{"formula": "delafossite AgTaN2", "sg": "R-3m", "case": "-0.5% biaxial strain in the (11-20) plane", "xc": "DFT (PBE)", "hole mass (harmonic mean over directions) [m_e]": 0.334, "energy relative to the unstrained cell [meV/atom]": 0.945, "mean in-plane stress, positive in tension [GPa]": -2.084}
{"formula": "In3GaSb2As2", "sg": "P-4m2", "xc": "PET-OMAD-S (machine-learned potential)", "volume [Å³/atom]": 29.8}
{"formula": "Ce2InO2", "sg": "I4/mmm", "xc": "SevenNet-0 (machine-learned potential)", "volume [Å³/atom]": 21.1}
{"formula": "Cd3SSeTe", "sg": "P3m1", "xc": "PET-MAD-S 1.6 (machine-learned potential)", "lowest optical phonon at the zone centre (negative if imaginary) [cm⁻¹]": 29.98}
{"formula": "Sc2InAlN4", "sg": "Cmmm", "xc": "DFT (PBE)", "remark": "doubtful", "mean electronic relative permittivity": 10.11}
{"formula": "HfV4Si3", "sg": "I4/mcm", "xc": "rev-vdW-DF2", "density of states within about 0.4 eV of the Fermi level [states/eV per atom]": 0.831}
{"formula": "Eu2CdZn", "sg": "P4/mmm", "case": "at 1 GPa", "xc": "DFT (PBEsol)", "lattice constant a [Å]": 3.680, "lattice constant c [Å]": 7.507, "density [g/cm³]": 7.870, "mean distance to the nearest neighbour [Å]": 3.175, "shortest distance from Cd to its first shell of neighbours [Å]": 3.278, "longest distance from Cd to its first shell of neighbours [Å]": 3.753}
{"formula": "CsCl-type CoGa", "xc": "WC", "volume [Å³/atom]": 11.7, "expt.": "volume 11.98 Å³/atom (diffraction)"}
{"formula": "η2-AlCu", "case": "under biaxial strain of +2.4% in the (100) plane", "xc": "DFT (PBE)", "volume [Å³/atom]": 14.6, "expt.": "unstrained AlCu (C2/m): volume 14.03 Å³/atom (diffraction)"}
{"formula": "Pd3PtNiSi5", "sg": "P4mm", "xc": "PET-OMat-S (machine-learned potential)", "shear modulus (Hill average) [GPa]": 10.61, "Young's modulus (Hill average) [GPa]": 31.18, "elastic constant C11 [GPa]": 178.8, "elastic constant C12 [GPa]": 163.9, "elastic constant C13 [GPa]": 159.6, "elastic constant C33 [GPa]": 187.7}
{"formula": "SiGe5P8", "sg": "Pm", "case": "at 4 GPa", "xc": "r2SCAN meta-GGA", "lattice constant a [Å]": 9.610, "lattice constant b [Å]": 3.689, "lattice constant c [Å]": 9.645, "density [g/cm³]": 3.539, "mean distance to the nearest neighbour [Å]": 2.266, "shortest distance from Si to its first shell of neighbours [Å]": 2.181}
{"formula": "Bi4PO4Cl", "sg": "C2/m", "xc": "DFT (PBE)", "formation energy [eV/atom]": -0.90}
{"formula": "Zn2Bi", "sg": "I41/amd", "xc": "DFT (PBE)", "density of states within about 0.2 eV of the Fermi level [states/eV per atom]": 0.420}
{"formula": "Mg4Se3Te", "sg": "Cm", "xc": "DFT (PBE)", "mean electron effective mass [m_e]": 0.19}
{"formula": "FeNiB2", "sg": "Pmn21", "case": "-1.5% uniaxial strain along [100]", "xc": "CHGNet 0.3.0 (machine-learned potential)", "energy relative to the unstrained cell [meV/atom]": 0.777, "uniaxial stress, positive in tension [GPa]": -1.751}
{"formula": "Bi2O2Se", "sg": "I4/mmm", "xc": "DFT (PBEsol)", "calculated band gap [eV]": 0.44}